First-principles data

Ba$_{2}$CaO$_{12}$SrTi$_{4}$ in No. 139 by PBEsol -> calculated smallest valence-to-conduction band gap at the same k-point 1.842 eV
NaCl-type MgSe by GW (G0W0@PBE) -> calculated smallest valence-to-conduction band gap at the same k-point 3.903 eV; vs experimental value: MgSe (zincblende, F-43m): band gap 4.0 eV
HfO$_{4}$Si in No. 216, -1% biaxial strain in the (111) plane by LDA -> calculated smallest valence-to-conduction band gap at the same k-point 4.701 eV
gallium aluminum arsenide (GaAl$_{5}$As$_{6}$) in No. 8, +2% uniaxial strain along [100] by r²SCAN -> calculated smallest valence-to-conduction band gap at the same k-point 1.430 eV
CaLa2TiO6 in R-3 by r2SCAN0 -> calculated smallest valence-to-conduction band gap at the same k-point 5.967 eV
SSeW, 2D slab, -1.5% biaxial strain in its plane by PBE0@PBE -> calculated smallest valence-to-conduction band gap at the same k-point 3.285 eV
scandium gallium aluminum nitride (Sc$_{3}$Ga$_{2}$AlN$_{6}$) in No. 8 by PBEsol0 -> calculated smallest valence-to-conduction band gap at the same k-point 4.228 eV
β-O$_{7}$Si$_{2}$Y$_{2}$ in No. 12 by PBE -> calculated smallest valence-to-conduction band gap at the same k-point 4.899 eV
GePbSSe in No. 31, +4.5% shear strain between [001] and [100] by HSE06 -> calculated smallest valence-to-conduction band gap at the same k-point 0.803 eV
tin zirconium oxide (SnZrO$_{3}$) in No. 99 by LDA -> calculated smallest valence-to-conduction band gap at the same k-point 2.102 eV
Al2InGaO6 in R3, at 4 GPa by HSE06@PBE -> calculated smallest valence-to-conduction band gap at the same k-point 5.259 eV
barium lead zirconium oxide (BaPbZr$_{2}$O$_{6}$) in No. 38, +1.2% biaxial strain in the (001) plane by HSE06@PBE -> calculated smallest valence-to-conduction band gap at the same k-point 4.899 eV
copper indium aluminum oxide (Cu$_{2}$InAlO$_{4}$) in No. 164 by HSE03 -> calculated smallest valence-to-conduction band gap at the same k-point 3.064 eV
ScGaAl2O6 in R3 by GW (G0W0@PBE) -> calculated smallest valence-to-conduction band gap at the same k-point 6.234 eV
GeSi$_{6}$Sn in No. 111, at 2 GPa by PBE0@PBE -> calculated smallest valence-to-conduction band gap at the same k-point 1.214 eV
magnesium zinc oxide (MgZnO$_{2}$) in No. 156 by PBE -> calculated smallest valence-to-conduction band gap at the same k-point 1.659 eV; vs experimental value: MgZnO2 (alloy, P63mc): band gap 4.5 eV (film)